DFT results

| formula | symmetry | system | theory | remark | result | experimental value |
|---|---|---|---|---|---|---|
| Fe3Co2 | R-3m | - | GGA-PBE | - | volume per atom 11.5 Å³ per atom | - |
| 4H-BaSrMn2O6 | - | neutral manganese vacancy (V_Mn), vs. pure elements, 40 atoms/cell | GGA-PBEsol | not the ground state | formation energy 5.79 eV | - |
| tetragonal HfZrN2 | P4/mmm | +1% biaxial strain in the (001) plane | revPBE | - | density of states within about 0.4 eV of the Fermi energy 0.317 states/eV per atom | - |
| monoclinic HZO | P21 | (001) face, t_film = 15.9 Å | GGA-PBE | doubtful: the cells may differ in a second way, such as a distortion that only some of them made, so their differences needn't come from the stated change | average nearest-neighbor distance 2.030 Å; geometric slab thickness excluding atomic radii 15.67 Å | - |
| cinnabar cadmium telluride | P3121 | tellurium-site antimony (Sb_Te), 1 of 12 replaced | LDA | doubtful: it includes the strain energy of another functional's geometry | substitutional energy 1.14 eV | - |
| yttrium antimonide | - | (001) thin film, approximately 9 Å thick, with Lu on the outermost Y sites | LDA | - | computed band gap 0.00 eV | - |
| CsCl-type CsI | Pm-3m | (110) surface, 9.9 Å film | GGA-PBE | - | ionization energy 4.91 eV | CsI (Pm-3m): ionisation energy = 6.45 eV (photoelectric threshold) |
| cubic Ga4Sb3P | P-43m | - | GGA-PBE | - | theoretical density 5.095 g cm⁻³; average nearest-neighbor distance 2.542 Å; unit-cell parameter a 6.037 Å; mean Sb–neighbor distance (4 nearest neighbors) 2.667 Å; mean P–neighbor distance (4 nearest neighbors) 2.468 Å | - |
| hcp copper | P63/mmc | (0001) face, t_film = 6.2 Å | GGA-PBE | - | work function 4.64 eV | Cu (phase not stated): work function = 4.65 eV (polycrystal or average over low-index faces) |
| hexagonal ScY2AlO6 | P-6m2 | (11-20) face, t_film = 7.1 Å | r²SCAN | - | specific surface energy 1.18 J/m2 | - |
| boron phosphide | - | (110) thin film, approximately 8 Å thick, with As on the outermost P sites | LDA | - | CBM depth below vacuum 5.10 eV | - |
| tetragonal KAgIn2S4 | I-4 | - | revPBE | - | computed largest energy gap near the Fermi level 1.019 eV; computed energy separation between the highest filled and lowest empty states 1.019 eV | - |
| rhombohedral Zn4SSe3 | R3m | (11-20) face, t_film = 5.9 Å | r²SCAN | doubtful: it includes the strain energy of another functional's geometry | specific surface energy 0.47 J/m2 | - |
| γ-TaNO | - | (001) face, t_film = 6.4 Å | GGA-PBE | doubtful: it includes the strain energy of another functional's geometry | specific surface energy 1.09 J/m2 | - |
| orthorhombic HfZr3CN3 | Pmmm | neutral hafnium vacancy (V_Hf), 32 atoms per supercell | r2SCAN+SOC | - | density of states within about 0.4 eV of the Fermi energy 0.226 states/eV per atom | - |
| rhombohedral VSiC2 | R3m | (11-20) face, t_film = 6.2 Å | LDA | doubtful | density of states within about 0.2 eV of the Fermi energy 0.352 states/eV per atom | - |
| spinel CdIn2O4 | Fd-3m | - | LDA | - | effective mass of electrons 0.16 mₑ | - |
| tetragonal BTO | P4mm | neutral oxygen vacancy (V_O) (2-fold site), 40 atoms per supercell | r²SCAN | - | total magnetic moment per cell 1.997 μB; maximum atom-resolved spin moment 0.161 μB | - |
| CrMn2O6 | - | V substituting for Cr in a sheet, 1 in 4 | GGA-PBEsol | - | total magnetic moment per cell 31 μB; maximum atom-resolved spin moment 2.855 μB | - |
| hafnia | - | (001) thin film, with a thickness of about 8 Å | HSE06@PBE | - | ionization energy 6.47 eV | - |
| In3GaTe4 | - | sheet | r²SCAN | - | computed band gap 1.66 eV | - |
| anatase-type zirconium dioxide | - | (110) face, t_film = 5.6 Å | rigid-ion Morse (force field) | - | specific surface energy 2.64 J/m2 | ZrO2 (monoclinic, P21/c): mean surface energy = 1.9 J/m² (surface enthalpy, derived from calorimetric data) |
| triclinic Al5Sb3PAs | P1 | - | HSE06@PBE | - | computed band gap 1.80 eV | - |
| L12 MnPt3 | - | (111) face, t_film = 4.5 Å | GGA-PBE | doubtful | spin polarization near EF 0.76 % | - |
| Na2LiSc3N3Cl3 | Cm | - | HSE06 | doubtful: it includes the strain energy of another functional's geometry | energy of mixing ΔE_mix (reference states: NaScNCl and LiScNCl, both in space group R3m) -0.841 meV atom⁻¹ | - |
| IrCo2Ni | Pmmm | (110) surface, 6.3 Å film | GGA-PBE | not the ground state | specific surface energy 1.99 J/m2 | - |
| monoclinic InGa2Al3N6 | Cm | neutral gallium vacancy (V_Ga) (site 2 of 2), 36 atoms per supercell | GGA-PBE | - | total magnetic moment per cell 3.001 μB; maximum atom-resolved spin moment 0.447 μB | - |
| C15 MgCu2 | - | copper-site platinum (Pt_Cu), 1 of 16 replaced | GGA-PBE | - | unit-cell parameter a 7.076 Å; ⟨dNN⟩ (dopant site, 6-fold coordination) 2.586 Å; relative change in mean atomic volume 1.086 % | - |
| InSe | R3m | sheet, 3 layers | HSE06@PBE | - | CBM depth below vacuum 4.44 eV | InSe (layered, R3m): electron affinity = 4.45 eV (few layers) |
| indium(III) antimonide-I | - | (110) face, t_film = 14.1 Å | GGA-PBE | - | ionization energy 4.52 eV | ionisation energy = 4.84 eV (single crystal, (110) face, 1x1 surface) |
| orthorhombic In2AlAs2Sb | Imm2 | (010) face, t_film = 8.6 Å | rSCAN | - | ionization energy 4.95 eV | - |
| MgInAlO4 | R3m | (11-20) surface, 4.9 Å film | GGA-PBE | - | ionization energy 5.49 eV | - |